First-principles data

Si3Ge5 (P-43m) was studied in HSE06, where its calculated E_g equals 1.0 eV. Within LDA, MnAsO4 (Cmcm) is found to have a calculated E_g of 0.0 eV. Measurements on WMoS4 (alloy, P63/mmc) find a band gap of 1.4 eV (photoluminescence at ambient conditions). Within revTPSS, tungsten molybdenum sulfide (WMoS4) (Pm) is found to have a calculated E_g of 0.8 eV. Within LDA, a 2D sheet of tin platinum sulfide (SnPtS4) (C2/m) (layer count 1) is found to have a calculated E_g of 1.1 eV. Measurements on bulk NaSnP (P63mc) find an optical gap of 0.95 eV (from a Tauc plot for an indirect gap, at an unstated temperature, by diffuse reflectance). The (11-20) surface of NaSnP (P63mc) (7.7 Å film) was studied in HSE06@PBE, where its calculated E_g equals 1.6 eV. Experiment gives CdTe (P63mc) a band gap of 1.47 eV (film, UV-Vis absorption). Within GGA-PBEsol, hexagonal cadmium telluride is found to have a calculated E_g of 0.7 eV. In experiments on SrHfO3 (Pm-3m), the band gap is 6.1 eV (cubic perovskite). Within HSE03, cubic perovskite strontium hafnate is found to have a calculated E_g of 5.0 eV. Measurements on bulk C (phase not stated) find a band gap of 5.4 eV. The (10-11) surface of hexagonal diamond (carbon) (16.4 Å layer with hydrogen surface passivation) was studied in non-SCC DFTB+LJ (tight binding), where its calculated E_g equals 7.6 eV. In experiments on Ga0.25Al0.75As (alloy, F-43m), the band gap is 2.0 eV (300 K, indirect, Schottky barrier photoresponse). Al3GaAs4 (Cm) was studied in LDA, where its calculated E_g equals 1.0 eV. Al12P9SbAs2 (Cm) was studied in r²SCAN, where its calculated E_g equals 1.3 eV. In experiments on HfTiO4 (orthorhombic, Pbcn), the optical gap is 3.42 eV (film, as deposited, indirect allowed transition, XPS Hf:Ti 0.48:0.52, optical absorption). The (100) surface of HfTiO4 (I-4m2) (5.8 Å film) was studied in HSE06, where its calculated E_g equals 4.2 eV. Measurements on bulk SiO2 (quartz, P3121) find a band gap of 9.0 eV (approximate). Within HSE06@PBE, the (0001) surface of quartz (silica) (P3221) (d_slab = 5.4 Å) is found to have a calculated E_g of 5.4 eV. The (110) surface of Mn2CoAu intermetallic (P4/mmm) (d_slab = 8.4 Å) was studied in GGA-PBE (remark: not the ground state), where its calculated E_g equals 0.0 eV. The (11-20) surface of LaYO3 (lanthanum yttrium oxide) (P3m1) (d_slab = 3.8 Å) was studied in GGA-PBEsol, where its calculated E_g equals 2.9 eV. the (010) VW2CN2 surface (Amm2) (d_slab = 8.5 Å) was studied in GGA-PBEsol, where its calculated E_g equals 0.0 eV. the (010) TiGeO4 surface (Cmmm) (d_slab = 13.0 Å) was studied in GGA-PBE, where its calculated E_g equals 1.4 eV. GeSi2N4 (P21/m) was studied in HSE06@PBE, where its calculated E_g equals 5.1 eV. When bulk NiSi (Pnma) is measured, the band gap is 0 eV (metallic, no gap). The (001) surface of MnP-type NiSi (Pnma) (5.5 Å film) was studied in vdW-DF-cx, where its calculated E_g equals 0.0 eV. Within GGA-PBE, the (110) surface of ZnCl2 (zinc chloride) (I-42d) (d_slab = 8.3 Å) is found to have a calculated E_g of 3.7 eV. Within r²SCAN, a 2D sheet of Bi2Sb4Se3Te6 (C2/m) (layer count 1) is found to have a calculated E_g of 1.0 eV. LiAgI2O6 (P3) was studied in PBE+D3(BJ), where its calculated E_g equals 2.0 eV. When bulk Ga0.5In0.5Sb (alloy, F-43m) is measured, the band gap is 0.34 eV. Within r²SCAN, the (11-20) CuPt-ordered InGaSb2 surface (d_slab = 11.4 Å) is found to have a calculated E_g of 0.7 eV. Within optB88-vdW, AlScGaN3 (I4mm) is found to have a calculated E_g of 0.8 eV. Measurements on bulk Sn3N4 (γ, spinel, Fd-3m) find a band gap of 1.55 eV. Within GGA-PBEsol, the (0001) β-tin nitride surface (d_slab = 5.2 Å) (remark: doubtful: the gap is so narrow that the bands may be crossed or inverted) is found to have a calculated E_g of 0.1 eV. Experimentally, bulk InN (P63mc) has a band gap of 0.7 eV (approximate). the (10-10) wurtzite indium nitride surface (d_slab = 9.3 Å) was studied in GGA-PBEsol, where its calculated E_g equals 0.4 eV. The (001) surface of AgCu2Sn (Cmcm) (11.0 Å film) was studied in GGA-PBE, where its calculated E_g equals 0.0 eV. The (11-20) surface of NaLaO2 (R-3m) (5.5 Å film) was studied in GGA-PBEsol, where its calculated E_g equals 1.8 eV. A sheet of BiSbTe3 (C2/m) (2 layers) was studied in GLLB-SC, where its calculated E_g equals 0.9 eV. Within PBE+D3(BJ), a 2D sheet of hafnium zirconium sulfide (HfZr3S8) (P-3m1) (layer count 1) is found to have a calculated E_g of 1.1 eV. As measured, NiI2 (R-3m) has a band gap of 2.03 eV (film, 1 layer, 2 K, scanning tunnelling spectroscopy). Within rev-vdW-DF2, a 2D sheet of CdCl2-type nickel iodide (layer count 1) (remark: not the ground state) is found to have a calculated E_g of 0.2 eV. Within BLYP, MnZn (Pm-3m) is found to have a calculated E_g of 0.0 eV. FeC2N2Te2 (C2/m) was studied in HSE06, where its calculated E_g equals 2.1 eV.